Computed values

compound & space group & case & theory & remark & ω_max(Γ) [1/cm] & experiment \\
\hline
YGaAl₂N₄ & P3m1, trigonal & - & PET-MAD-S 1.6 (machine-learned potential) & without LO-TO splitting & 819 & - \\
Li₃LaBi₂ & P3̄m1, trigonal & +2% biaxial strain parallel to (0001) & PBEsol & without LO-TO splitting & 336 & - \\
rock-salt PbTe & Fm-3m & - & LDA & without LO-TO splitting & 49 & highest zone-centre phonon 31.46 cm⁻¹ (rocksalt, 296 K, inelastic neutron scattering) \\
ZrBi & P63/mmc & - & PET-OMat-S (machine-learned potential) & without LO-TO splitting & 178 & - \\
rock-salt TiN & Fm-3m & -3.6% uniaxial strain along [111], other dimensions held & PBE & without LO-TO splitting & 551 & - \\
MoS2 & - & sheet, +1.5% uniaxial strain along a shortest lattice vector & non-SCC DFTB+LJ (tight binding) & without LO-TO splitting & 723 & - \\
marcasite-type RuAs2 & Pnnm & - & r2SCAN & without LO-TO splitting & 303 & - \\
wurtzite InP & P6₃mc, hexagonal & strained +6.75% in shear between [112̄0] and [11̄00] & PET-OMat-S (machine-learned potential) & without LO-TO splitting & 311 & unstrained InP (zinc blende (B3), F-43m): highest zone-centre phonon 306.9 cm⁻¹ (confocal micro-Raman) \\
D022 TaAl₃ & - & - & PBE & without LO-TO splitting & 349 & - \\
GeZrO₃ & Amm2, orthorhombic & - & SevenNet-l3i5 (machine-learned potential) & without LO-TO splitting & 578 & - \\
Hf2TiNbN4 & Pmmm & - & PET-OMat-S (machine-learned potential) & without LO-TO splitting & 553 & - \\
BaSrHf₂O₆ & Amm2, orthorhombic & - & PBEsol & without LO-TO splitting & 775 & - \\
B2 NiMn & - & under an applied pressure of 10 GPa & PET-OMat-S (machine-learned potential) & without LO-TO splitting & 263 & - \\
GeBi₂Te₄ & - & ultrathin sheet & r2SCAN & without LO-TO splitting & 180 & - \\
tetrataenite (NiFe) & - & -0.8% uniaxial deformation along [001] & EAM (force field) & without LO-TO splitting & 300 & - \\
B1 NaF & - & +2% uniaxial deformation along [110], cell otherwise fixed & MACE-MPA-0 (machine-learned potential) & without LO-TO splitting & 205 & unstrained NaF (Fm-3m): highest zone-centre phonon 250.5 cm⁻¹ \\
B₂NP & R3m, rhombohedral & - & PBE & without LO-TO splitting & 970 & - \\
ZnSnO₃ & R32, rhombohedral & - & MACE-MPA-0 (machine-learned potential) & without LO-TO splitting & 630 & - \\
MgCdHg₂Te₄ & Pmm2, orthorhombic & - & PET-MAD-S 1.6 (machine-learned potential) & without LO-TO splitting & 249 & - \\
Na₃P & Fm3̄m, cubic & - & PBEsol & without LO-TO splitting & 202 & - \\
WVO₄ & Cmmm, orthorhombic & - & MACE-MPA-0 (machine-learned potential) & doubtful: it relaxed to a cell whose proportions differ from the given one's by over 8%; without LO-TO splitting & 786 & - \\
GeSb₂O₆ & R3, rhombohedral & - & PBEsol & without LO-TO splitting & 702 & - \\
Li₇NbAs₄ & C2/c, monoclinic & - & PET-OMat-S+D3(BJ) (machine-learned potential) & without LO-TO splitting & 438 & - \\
inverse perovskite La₃InN & - & -2% biaxial strain parallel to (001) & PBEsol & without LO-TO splitting & 349 & - \\
trigonal Te & - & - & PBE+D3(BJ) & without LO-TO splitting & 127 & highest zone-centre phonon 141 cm⁻¹ (Raman at room temperature) \\
InGaTe₂ & R3m, rhombohedral & - & PBE+D3(BJ) & without LO-TO splitting & 242 & - \\
wurtzite ZnS & - & +2.25% uniaxial deformation along [0001] & PBEsol & without LO-TO splitting & 325 & unstrained ZnS (F-43m): highest zone-centre phonon 278 cm⁻¹ (at 16 K, by Raman scattering) \\
MnCo2Ge & Fm-3m & - & AM05 & without LO-TO splitting & 277 & - \\
matlockite-type SrFCl & - & - & SevenNet-l3i5 (machine-learned potential) & without LO-TO splitting & 302 & - \\
chalcopyrite ZnSnAs₂ & I4̄2d, tetragonal & - & PBEsol & without LO-TO splitting & 239 & - \\
Ag₆SiWO₈ & R3, rhombohedral & - & PET-OMat-S (machine-learned potential) & without LO-TO splitting & 854 & - \\
Cu2ReMoO6 & R-3 & - & MACE-MPA-0 (machine-learned potential) & without LO-TO splitting & 596 & - \\